DFT results

* Ba4AsSe2(0 1 0) surface (Cmcm), 15.1 Å film: DFT-HSE06 calculated Eg 0.00 eV
* ordered Al0.75Ga0.25P0.25As0.5Sb0.25 (P1): optB88-vdW hole eff. mass (directional harmonic avg.) 0.197 m_0, energy relative to the composition-weighted average of Ga4PAs2Sb and Al4PAs2Sb in their I-4 forms 2.687 meV/atom
* Cd3Hg2ZnS6 (P3m1): DFT-HSE06 calculated widest gap in the density of states around EF 1.298 eV, calculated occupied-unoccupied gap 1.298 eV
* Mg2ZnBN3 (P6_3/mmc), Li_{Zn} defect, 1 in 6: DFT-r2SCAN (remark: doubtful: the moment doesn't fit the electron count, so bands are partly filled on this k-mesh) calculated widest gap in the density of states around EF 1.097 eV, calculated occupied-unoccupied gap 0.000 eV
* CaGe2P2 (R-3m), 2D form, 1 layer: r²SCAN+rVV10 E_vac − E_CBM 3.82 eV
* GaAl2As3(1 0 0) surface (Pmn2_1), 8.0 Å film: TASK ionisation energy 5.60 eV
* SrMo15 (Cmmm), middle pair: DFT-r2SCAN electronic density of states near the Fermi level (within about 0.4 eV) 0.643 states/eV per atom
* Sc5Sb4Bi (Immm), neutral Sc_{i} defect, 30-atom cell, from the pure elements: rMS-RPBEl (remark: doubtful: it includes the strain energy of another functional's geometry) E_form 2.87 eV
* Mo5Si3 (C2/c): r²SCAN+rVV10 electronic density of states near the Fermi level (within about 0.4 eV) 0.603 states/eV per atom
* rock-salt GaTe (Fm-3m), Cd_{Ga} defect, 1 in 16: DFT (LDA) electronic density of states near the Fermi level (within about 0.4 eV) 0.380 states/eV per atom
* TiNiAl6(0 1 0) surface (C2/m), 9.8 Å film: DFT (LDA) workfunction 4.17 eV
* FePd5Cu6 (Immm): DFT-r2SCAN calculated Eg 0.00 eV
* FeAsTe(0 1 0) surface (P2_1/c), 6.0 Å film: DFT-HSE06 average nearest-neighbour interatomic distance 2.387 Å, separation of the film's two opposite outermost atomic planes 4.896 Å, shortest interatomic distance 2.288 Å
* trigonal Li2ZrF6(11-20) surface, 10.0 Å film: DFT-HSE06 calculated minimum vertical band gap 8.077 eV
* Ba2Sr2Zn, (001)-oriented slab, about 13 Å thick (on the ordered crystal's own axes), with La for the outermost Sr: PBEsol+U+SOC electronic density of states near the Fermi level (within about 0.2 eV) 2.010 states/eV per atom
* YFePd6 (P4/mmm), neutral V_{Fe} defect, 32-atom cell: r²SCAN+rVV10 electronic density of states near the Fermi level (within about 0.4 eV) 0.713 states/eV per atom, spin polarisation in the vicinity of the Fermi level -20.11 %, total spin magnetic moment of the cell 13.93 μ_B, highest spin magnetic moment among all atomic sites 3.650 μ_B
* Mg4Sn3 (Immm), neutral V_{Sn} defect (next to 9 Mg and 3 Sn), 35-atom cell: DFT-r2SCAN mean radial shift ⟨Δr⟩ of the defect's first neighbours (negative if inward) -0.058 Å, greatest distance moved by any host atom 0.213 Å
* Y5TiN6(0 1 0) surface (C2/m), 10.1 Å film: DFT (LDA) workfunction 2.75 eV
* ZrMnGe2(1 0 0) surface (P4/nmm), 11.2 Å film: HISS workfunction 4.35 eV
* ordered Sn0.0625Ge0.75Si0.1875 (P3m1), neutral V_{Ge} defect (site 5 of 12), 64-atom cell: DFT (LDA) (remark: doubtful) total spin magnetic moment of the cell 0.196 μ_B, highest spin magnetic moment among all atomic sites 0.063 μ_B
* Sc6OsTe2 (P-62m), P_{Te} defect, 1 in 6: SG4 (remark: doubtful: it includes the strain energy of another functional's geometry) energy of substitution -0.22 eV
* La2Ir, (10-10)-oriented slab, about 11 Å thick, with Ce for the outermost La: PBEsol+SOC net magnetization 0.22 μ_B/atom
* HfCrPt6 (P4/mmm), neutral Cr-on-Pt antisite (next to 4 Hf and 8 Pt), 32-atom cell: DFT-PBEsol electronic density of states near the Fermi level (within about 0.4 eV) 0.841 states/eV per atom, spin polarisation in the vicinity of the Fermi level 57.26 %, total spin magnetic moment of the cell 16.01 μ_B, highest spin magnetic moment among all atomic sites 3.046 μ_B
* Mo5Ge3C (P63/mcm), B substituting for C, 1 in 4: DFT-PBEsol electronic density of states near the Fermi level (within about 0.4 eV) 0.736 states/eV per atom
* InAl2As3 (Cm): DFT-r2SCAN average electron effective mass 0.10 m_0
* MnP-type RhSb: DFT-PBEsol volume 18.2 Å^3/atom; vs observed: volume = 18.26 Å³/atom (diffraction)
* CoPd3Ni3 (Imm2), (010) surface, 8.9 Å film: DFT-PBEsol average nearest-neighbour interatomic distance 2.471 Å, separation of the film's two opposite outermost atomic planes 7.376 Å, shortest interatomic distance 2.334 Å
* Mo2Pd3(1 1 0) surface (I4/mmm), 5.8 Å film: DFT-r2SCAN workfunction 4.55 eV
* Sr2Ti2Bi2OF2(1 0 0) surface (I4/mmm), 8.1 Å film: DFT-PBEsol E_surf 0.91 J/m²
* Ti3Te (Pm-3n): optB88-vdW formation enthalpy -0.27 eV/atom
* ordered TaW0.8Mo0.2 (P4/mmm), Mn_{Ta} defect (site 3 of 3), 1 in 20: DFT-r2SCAN energy of substitution 1.24 eV
* AtBr3 (Cmc21): DFT (LDA) volume 33.1 Å^3/atom